V2Al3 (space group C2/m) was studied in r²SCAN, where its enthalpy of formation equals -0.29 eV/atom.
Sc3ZrO (space group Cm) was studied in r²SCAN, for the best-conducting or the mean polarisation (remark: above a zero of ε1 at 1.82 eV that is too damped to count), where its lowest plasmon resonance energy (max-conductivity or avg. polarization) equals 13.49 eV.
Within HSE06, CdIn3AsTe4 (space group P1) is found to have an enthalpy of formation of -0.46 eV/atom.
Within r²SCAN+rVV10, SrBi2 (space group C2/m) is found to have a hyperbolic bandwidth of 0.43 eV, a chroma of 1, a CIE 1976 lightness (L*) of 77.6, an a* of 1, a b* color value (+ yellow, − blue) of 1 and a minimum plasma energy over polarizations of 1.53 eV.
C36 ZrFe2 (space group P63/mmc) was studied in r²SCAN, where its V/N equals 15.0 A^3/atom. In experiments on ZrFe2 (Fd-3m), the volume is 14.83 Å³/atom (diffraction).
Within HSE06, TbSbO4 (space group P-1) (remark: 4f levels left out) is found to have a calculated lowest direct bandgap of 4.50 eV and a calculated band-gap energy (incl. SOC) of 4.40 eV.
silicon monoselenide (space group P21/c) was studied in r²SCAN, where its modulus of elasticity in shear equals 15 GPa and its Young's modulus (Y) equals 35 GPa.
Within HSE06, La3BiO7 (space group Cmcm) (temperature: 300) is found to have a lattice thermal conductivity (LTC) along the highest-LTC direction, HSE06-BTE, 300 K of 3.16 W/m-K, a κL,avg (300 K, isotopically pure, BTE, HSE06) of 2.40 W/m-K, a proportion of heat-carrying phonon scattering due to 4-phonon interactions at room temperature (Peierls-Boltzmann equation, HSE06 hybrid functional) of 23.2 %, a κ-weighted median phonon MFP (HSE06, BTE, 300 K) of 25.4 nm, a κph(300 K) along a from HSE06 Boltzmann transport calculations of 1.84 W/m-K and a lattice contribution to the thermal conductivity along b at room temperature (Boltzmann transport, HSE06 hybrid functional) of 2.20 W/m-K.